- C, sheet, +0.5% uniaxial strain in its plane, at right angles to a shortest lattice vector: PW91 work function Φ 4.50 eV
- InAl2PAs2 in Imm2: DFT (PBE) maximum first-shell bond length around phosphorus 2.571 Å
- monoclinic ScMn3Ga7 in C2: DFT (PBE) E_form -0.09 eV/atom
- cubic BaTiO3 in Pm-3m, -1.6% biaxial strain in the (001) plane: hybrid DFT (HSE06) calculated E_g^dir 3.181 eV; vs experiment: unstrained BaTiO3 (Pm-3m): band gap = 3.41 eV (thermal gap from high-temperature equilibrium conductivity (above 600 C), conductivity minimum vs PO2)
- trigonal TiTa5Al2C4 in P3m1, -0.8% uniaxial strain along [11-20]: DFT (PBE) electronic DOS in a window of about ±0.4 eV centered on the Fermi energy 0.275 states/eV per atom
- triclinic SeS in P1, P1 order with 67% unlike pairs: PBE+D3(BJ) E_form -0.02 eV/atom
- tetragonal Pb3C2Ge in I-4m2: DFT (PBE) (remark: doubtful: it includes the strain energy of another functional's geometry) E_form 0.79 eV/atom
- orthorhombic SnO in Pmn21, +2.4% biaxial strain in the (010) plane, other dimensions held: rVV10 nearest-neighbor distance averaged over all atoms 2.158 Å, shortest O–X distance (X in the first shell) 2.158 Å, maximum first-shell bond length around oxygen 2.197 Å
- trigonal ScAu2NiO4 in P-3m1: DFT (PBE) (remark: not the ground state) electronic DOS in a window of about ±0.2 eV centered on the Fermi energy 0.311 states/eV per atom, spin polarisation near the Fermi level 87.36 %, maximum site-projected spin moment 0.889 μB
- monoclinic CuGeO2 in Cm: vdW-DF-cx electronic DOS in a window of about ±0.2 eV centered on the Fermi energy 0.669 states/eV per atom, maximum site-projected spin moment 0.001 μB
- tetragonal Cd2ZnS3 in I-4m2, -3% biaxial strain in the (001) plane: DFT (PBE) cell volume per atom 23.3 Å³/atom
- NaCl-type NaI: DFT (r2SCAN) bulk modulus 17 GPa; vs experiment: bulk modulus = 14.86 GPa (rock salt, single crystal, 295 K, isothermal, converted from adiabatic, ultrasonic pulse)
- chalcopyrite-type ZnSnSb2: PET-MAD-S 1.6 (machine-learned potential) (remark: without LO-TO splitting) maximum zone-center phonon frequency (no LO-TO splitting) 203 cm-1
- GeSnTe4, 2D form: DFT (PBEsol) work function Φ 4.99 eV
- orthorhombic TaW2 in Fmmm, +1.5% biaxial strain in the (001) plane, other dimensions held: DFT (PBE) electronic DOS in a window of about ±0.2 eV centered on the Fermi energy 0.482 states/eV per atom, ⟨v_F⟩ 7.079 10⁵ m/s, E_strain 13.32 meV/atom, ⟨σ_∥⟩ (tension positive) 8.174 GPa
- tetragonal Na3Ag3O2I2 in P-4m2, +1% biaxial strain in the (001) plane: DFT (PBEsol) (001) out-of-plane strain -0.976 %
- tetragonal ZrVN2 in P4/mmm: DFT (PBE) (remark: not the ground state) bulk modulus 231 GPa
- hexagonal Ag3Cl2Br in P-6m2: revPBE+D3(BJ) (remark: doubtful) reciprocal of the direction-averaged inverse hole effective mass 1.204 m₀
- HfTeSe in P3m1, on the lattice of PdTeSe: optB88-vdW electronic DOS in a window of about ±0.2 eV centered on the Fermi energy 0.156 states/eV per atom, ⟨v_F⟩ 4.614 10⁵ m/s
- trigonal WTeMoO9 in P3m1, +1.5% shear strain between [0001] and [1-100]: DFT (PBEsol) electron band mass 0.66 m₀
- tetragonal Mn2NCl in P-4m2: MACE-MPA-0 (machine-learned potential) isotropic shear modulus μ (Hill approximation) 20.80 GPa, E_Hill 56.73 GPa, second-order elastic constant C11 120.6 GPa, second-order elastic constant C12 37.16 GPa, second-order elastic constant C13 34.95 GPa, second-order elastic constant C33 177.2 GPa
- tetragonal FePd6Ag in P4/mmm: EAM (force field) bulk modulus 182 GPa
- rhombohedral AgTaO3 in R-3c: DFT (PBEsol) cell volume per atom 12.0 Å³/atom; vs experiment: AgTaO3 (R3c): volume = 12.10 Å³/atom (diffraction)
- cubic Li2CdPb in F-43m: revPBE (remark: doubtful) ⟨v_F⟩ 7.735 10⁵ m/s
- hexagonal Al2SeS in P-6m2: hybrid DFT (HSE06) calculated energy band gap 2.03 eV
- orthorhombic HfZrTi2O8 in Pmm2: DFT (PBEsol) unit-cell edge length a 3.874 Å, length of lattice vector b 3.889 Å, c-axis lattice parameter 10.10 Å, ρ_calc 5.386 g/cc, nearest-neighbor distance averaged over all atoms 1.978 Å
- trigonal HfSnTiN3 in P3m1: MACE-MPA-0 (machine-learned potential) (remark: without LO-TO splitting) maximum zone-center phonon frequency (no LO-TO splitting) 553 cm-1
- Hg2OI in C2/c, -0.8% uniaxial strain along [100]: PBE+D3(BJ) maximum first-shell bond length around oxygen 2.159 Å, average transverse strain 0.427 %
- rock-salt TaC in Fm-3m, at 7.5 GPa: DFT (PBEsol) cell volume per atom 10.7 Å³/atom; vs experiment: TaC (Fm-3m) at ambient pressure: volume = 11.04 Å³/atom (diffraction)
- rhombohedral B6Sb in R-3m: DFT (r2SCAN) calculated E_g^dir 2.621 eV
- Ag2CoSn in P4/nmm, +2.4% shear strain between [001] and [110]: WC electronic DOS in a window of about ±0.2 eV centered on the Fermi energy 0.462 states/eV per atom
- wurtzite InN in P63mc, -0.75% biaxial strain in the (0001) plane: GFN1-xTB (tight binding) (remark: without LO-TO splitting) maximum zone-center phonon frequency (no LO-TO splitting) 436 cm-1; vs experiment: InN (F-43m): highest zone-centre phonon = 457 cm⁻¹ (film, Raman scattering)